{"compound": "wolframite-type ScTaO4", "space_group": "P2/c", "method": "r2SCAN", "shear modulus [GPa]": 79, "Young's modulus [GPa]": 209}
{"compound": "orthorhombic Na1 O4 Sc1 Sn1", "space_group": "Pmc21, #26", "method": "r2SCAN", "formation energy [eV per atom]": -2.60}
{"compound": "FeCo4Al3", "space_group": "P4/mmm", "method": "r²SCAN+DMFT at 600 K with a fixed double counting", "magnetic ions' share of the states at the poorer edge of the gap by DMFT, taken as 0 if there is no gap or a wide band sets it [%]": 0.00}
{"compound": "BaScO3", "space_group": "Pm-3m", "method": "r2SCAN", "density [g/cm³]": 5.25, "energy above competing phases [meV/atom]": 101, "cohesive energy [eV/atom]": 5.96, "states at Fermi level [per eV per atom]": 0.69}
{"compound": "monoclinic Mn1 Na1 O6 W1 Y1", "space_group": "P21, #4", "method": "derived from the RPA on the spins' coupling (on r²SCAN+U's orbitals)", "lead of the best antiparallel order over parallel spins by the RPA [meV per magnetic atom]": 7.2}
{"compound": "monoclinic Fe5 Ga2 Si1", "space_group": "C2/m, #12", "method": "r2SCAN", "largest atomic moment [μB]": 2.77, "magnetisation [T]": 1.50, "size of the spin polarisation at Fermi level [%]": 38}
{"compound": "rhombohedral B6 Hf1 O18 Sr7", "space_group": "R-3, #148", "system": "without spin polarization", "method": "r2SCAN", "density [g/cm³]": 4.48, "cohesive energy [eV/atom]": 6.48}
{"compound": "tetragonal ordered ZnSe0.25S0.75", "space_group": "I-42m, #121", "method": "r2SCAN", "density [g/cm³]": 4.46, "energy above competing phases [meV/atom]": 6, "cohesive energy [eV/atom]": 3.10}
{"compound": "orthorhombic Cr1 O4 W1(010)", "space_group": "Cmmm, #65", "method": "r2SCAN", "work function [eV]": 4.92}
{"compound": "hexagonal As1 Au1 Ca1", "space_group": "P63/mmc, #194", "method": "r²SCAN+rVV10", "formation energy [eV per atom]": -0.98}
{"compound": "pyrite-type MnS2", "observed": "formation enthalpy = -223.8 kJ/mol (hauerite, 298 K)", "method": "r2SCAN", "formation energy [eV per atom]": -0.72}
{"compound": "orthorhombic ordered CdTe0.25S0.75(120)", "space_group": "Pmn21, #31", "method": "r²SCAN+rVV10", "surface energy [J/m²]": 0.45}
{"compound": "tetragonal B2 Re1 Ti2", "space_group": "P4/mbm, #127", "method": "PBEsol+DMFT at 600 K with a fixed double counting", "magnetic ions' share of the states at the poorer edge of the gap by DMFT, taken as 0 if there is no gap or a wide band sets it [%]": 0.00}
{"compound": "Na2Se", "space_group": "P63/mmc", "method": "diffusion Monte Carlo on cohesion (with LDA's fixed nodes, against r²SCAN)", "correction by diffusion Monte Carlo to the cohesive energy [eV per atom]": 0.05}
{"compound": "CrB-type SrSi", "space_group": "Cmcm, #63", "method": "r2SCAN", "shear modulus [GPa]": 34, "Young's modulus [GPa]": 82}
{"compound": "trigonal Ca6 Cl1 F2 N3", "space_group": "P-3m1, #164", "method": "r2SCAN", "formation energy [eV per atom]": -2.12}
{"compound": "tetragonal Ba4 Bi2 O1", "space_group": "I4mm, #107", "method": "r²SCAN with spin-orbit coupling", "band gap by r2SCAN with spin-orbit coupling [eV]": 0.37}
{"compound": "rhombohedral Li8 O6 Pt1", "space_group": "R-3, #148", "method": "r2SCAN", "formation energy [eV per atom]": -1.80}
{"compound": "monoclinic AlNbO4", "method": "r2SCAN", "formation energy [eV per atom]": -3.04}
{"compound": "orthorhombic Se1 Si1", "space_group": "Pnma, #62", "method": "diffusion Monte Carlo on cohesion (with LDA's fixed nodes, against r²SCAN)", "correction by diffusion Monte Carlo to the cohesive energy [eV per atom]": -0.01}
{"compound": "triclinic Rb2 Sb2 Te5", "space_group": "P-1, #2", "method": "HSE06", "calculated band gap [eV]": 0.74}
{"compound": "rhombohedral BiFeO3(10-14)", "space_group": "R3c, #161", "method": "r²SCAN+U", "surface energy [J/m²]": 1.02}
{"compound": "vacancy-ordered double perovskite Cs2TeBr6", "method": "diffusion Monte Carlo on cohesion (with LDA's fixed nodes, against r²SCAN+rVV10)", "correction by diffusion Monte Carlo to the cohesive energy [eV per atom]": -0.13}
{"compound": "orthorhombic Ni1 Ru6 Ta5", "space_group": "Immm, #71", "method": "r2SCAN", "volume [Å³ per atom]": 15.2}
{"compound": "orthorhombic B4 Ba1 S7", "space_group": "Pmn21, #31", "method": "the Wannier-Mott model (on r²SCAN's masses and permittivity)", "remark": "by the Wannier-Mott model", "calculated binding energy of the exciton that the optical gap counts [eV]": 0.12}
{"compound": "orthorhombic Ba1 O3 Si1", "space_group": "P212121, #19", "method": "r2SCAN", "shear modulus [GPa]": 31, "Young's modulus [GPa]": 80}
{"compound": "ZrGeSb", "space_group": "P4/nmm", "method": "r2SCAN", "magnetic moment [μB per atom]": 0.00}
{"compound": "orthorhombic Al1 Ge1 Mn1", "space_group": "Fdd2, #43", "method": "r2SCAN", "bulk modulus [GPa]": 82}
{"compound": "cubic Ce1 K1 O6 Sb1 Sr1", "space_group": "F-43m, #216", "method": "HSE06", "calculated band gap [eV]": 3.95}
{"compound": "monoclinic Ba2 Nd1 O6 Ru1", "space_group": "C2/m, #12", "observed": "Ba2 Nd1 O6 Ru1 (P21/c): ordered moment = 2.3 μB (powder, for Nd, 7 K, neutron diffraction)", "method": "r2SCAN", "remark": "4f moments left out", "largest atomic moment [μB]": 1.60, "magnetisation [T]": 0.00, "lead of parallel spins over the best other order [meV per magnetic atom]": -40}
{"compound": "Cu2BeSnS4", "space_group": "I-42m", "method": "HSE06", "calculated band gap [eV]": 1.16}
{"compound": "monoclinic Ca1 Li1 Mg1 N3 Si1", "space_group": "C2/m, #12", "method": "AFQMC on cohesion (with the RPA's size correction)", "cohesive energy by AFQMC [eV per atom]": 4.66, "share of the cohesive energy that comes from correlation [%]": 40}